DFT results

We ran r2SCAN+D3(BJ)+SOC on the (010) surface of Sc-Ir-Ag compound Sc6IrAg5 (Cmmm) (21.4 Å film) (remark: doubtful: it includes the strain energy of another functional's geometry) and found that its surface energy γ is 1.50 J m⁻².

When Cs5AuAs2 (cesium gold arsenide) (R-3m) is calculated with HSE06, the E_form is -0.43 eV per atom.

When the (101) surface of Ag3Cu7 (P4/mmm) (11.2 Å film) is calculated with PBEsol (remark: doubtful), the DOS near E_F (about ±0.2 eV) is 0.283 states/eV per atom.

We ran r2SCAN+D3(BJ) on ZrTiSn2S8 (P2/m) and found that its cell parameter a is 6.323 Å, its lattice constant b is 3.597 Å and its lattice parameter c is 11.71 Å.

When the (010) surface of orthorhombic-I zirconia (15.1 Å film) is calculated with HISS, the calculated minimum direct band gap is 5.964 eV. Experiment gives bulk ZrO2 (monoclinic, P21/c) a smallest direct gap of 5.3 eV (electron energy loss spectroscopy).

When Sn substituting for As (9-fold site) in CsRb3Cu2As2 (Pm) (25% Sn) is calculated with r²SCAN, the total spin magnetic moment of the cell is 1 μ_B and the largest single-site spin moment (m_max) is 0.147 μ_B.

We ran r²SCAN on a zinc atom occupying a platinum lattice site (Zn_Pt) (site 1 of 4) in CoPt4Ni3Si8 (cobalt platinum nickel silicide) (Pm) (1 in 8) and found that its cell parameter a is 5.346 Å, its lattice constant b is 3.471 Å, its lattice parameter c is 11.57 Å, its average nearest-neighbor distance at the 10-coordinate dopant site is 2.608 Å and its ΔV_atom/V_atom is -0.061 %.

When FrNa2AsS4 (I-42m) is calculated with PBEsol, the hole effective mass (harmonic mean over directions) is 1.258 m₀, the shear modulus (VRH average) is 8.86 GPa, the Hill-averaged Young's modulus is 23.54 GPa, the C11 is 45.09 GPa and the C12 is 21.26 GPa.

We ran r²SCAN on I substituting for Te (next to 2 Hf and 1 Pt) in a sheet of Hf2PtSe4Te2 (1 in 10) and found that its cell parameter a is 3.783 Å, its lattice constant b is 19.46 Å, its vertical distance between the top and bottom atoms is 4.182 Å, its average nearest-neighbor distance at the 3-coordinate dopant site is 3.190 Å and its relative change in area per atom is -0.783 %.

When the (100) surface of Cu2HfS3 (copper hafnium sulfide) (P21/m) (6.0 Å film) is calculated with rev-vdW-DF2, the CBM depth below vacuum is 4.28 eV.

When the (100) surface of cadmium metagermanate perovskite (10.6 Å film) is calculated with r²SCAN, the CBM depth below vacuum is 4.55 eV.

We ran HSE06 on the (10-10) surface of Sc-Pt-In compound Sc3Pt4In (R-3m) (4.0 Å film) and found that its DOS near E_F (about ±0.2 eV) is 0.431 states/eV per atom.

When a thallium atom occupying an aluminum lattice site (Tl_Al) in G-phase MnAl12 (4.17% Tl) is calculated with MS-PBEl, the DOS near E_F (about ±0.4 eV) is 0.302 states/eV per atom.

When Y4RuPt3 (P4/mmm) is calculated with PBEsol, the DOS near E_F (about ±0.4 eV) is 0.445 states/eV per atom.

We ran r²SCAN on the (10-10) surface of Zr-Ni-Ga compound ZrNiGa (P-62m) (5.9 Å film) and found that its mean nearest-neighbor separation is 2.532 Å, its height difference between the highest and lowest nuclei in the film is 4.486 Å and its shortest interatomic distance is 2.434 Å.

We ran HSE06 on a germanium atom occupying an aluminum lattice site (Ge_Al) (next to 6 Al and 8 Ni) in Pt-Ni-Cu-Al compound PtNi2CuAl4 (P4mm) (1 in 16) and found that its DOS near E_F (about ±0.4 eV) is 0.253 states/eV per atom.

When Ga substituting for Si (site 2 of 2) in Ti5Si4 (P41212) (1 in 16) is calculated with r2SCAN+D3(BJ)-ATM+SOC, the DOS near E_F (about ±0.4 eV) is 0.618 states/eV per atom.

We ran PBEsol on Cu2SiS3 (Cmc21) and found that its hole effective mass (harmonic mean over directions) is 0.699 m₀.

We ran r²SCAN on the (110) surface of Mg-Sc-Ni compound MgSc2Ni (P4/mmm) (6.8 Å film) and found that its workfunction is 3.39 eV.

We ran r²SCAN on Nb2Au (Fmmm) and found that its bulk modulus K is 182 GPa.

We ran r²SCAN on a neutral indium vacancy defect (Vac_In) (site 4 of 4) in In4N3P (P3m1) (32-atom cell, from the pure elements) and found that its E_form is 5.00 eV.

We ran r²SCAN on Al substituting for Pt in Pt3In8Ga (Pm-3m) (1 in 6) and found that its substitution energy is 2.11 eV.

We ran r²SCAN on a lanthanum atom occupying a barium lattice site (La_Ba) in Ba2Nb2O7 (barium niobium oxide) (C2/m) (1 in 6) and found that its calculated largest gap near E_F is 4.722 eV and its calculated gap between the highest occupied and lowest unoccupied levels is 0.000 eV.

We ran HSE12s on the (100) surface of MnPdP (manganese palladium phosphide) (P4/nmm) (5.4 Å film) and found that its DOS near E_F (about ±0.2 eV) is 0.335 states/eV per atom, its spin polarization near the Fermi level is 78.11 % and its largest single-site spin moment (m_max) is 4.353 μ_B.

When the Co-Pt-Cu compound CoPt2Cu4 (P1) is calculated with MACE-MPA-0 (machine-learned potential), the transverse acoustic velocity v_T in polycrystalline form is 2.115 km s⁻¹ and the Θ_D (elastic) is 300.5 K.

We ran PBEsol on a palladium atom occupying an indium lattice site (Pd_In) in corundum-type indium sulfide (6.25% Pd) (remark: doubtful: the moment doesn't fit the electron count, so bands are partly filled on this k-mesh) and found that its total spin magnetic moment of the cell is 0.749 μ_B and its largest single-site spin moment (m_max) is 0.258 μ_B.

When the (11-20) surface of CuAlF6 (R-3) (4.8 Å film) is calculated with PBEsol, the surface energy γ is 0.57 J m⁻².

When LaY2IrO7 (lanthanum yttrium iridium oxide) (Cmcm) is calculated with r²SCAN, the ρ_calc is 7.042 g/cm3, the mean nearest-neighbor separation is 2.089 Å, the cell parameter a is 10.59 Å, the lattice constant b is 7.401 Å, the lattice parameter c is 7.472 Å and the average nearest-neighbor distance around La (CN = 4) is 2.401 Å.

When a free-standing 2D crystal of SrCaI4 (strontium calcium iodide) (P2/m) (1 layer) is calculated with HSE06+BSE, the ground-state direct-exciton binding energy is 1.473 eV and the E_X (lowest bright state) is 3.710 eV.

When Mg2TeCl2 (R-3m) is calculated with r2SCAN+D3(BJ), the calculated largest gap near E_F is 1.827 eV and the calculated gap between the highest occupied and lowest unoccupied levels is 1.827 eV.

We ran HSE03 on a neutral nitrogen vacancy defect (Vac_N) (next to 1 Ca, 3 Y and 2 Zr) in CaY3Zr2N6 (calcium yttrium zirconium nitride) (C2/m) (36-atom cell) and found that its DOS near E_F (about ±0.4 eV) is 0.157 states/eV per atom.

When MgCdSTe (R3m) is calculated with r²SCAN, the mean atomic volume is 29.0 Å^3/atom.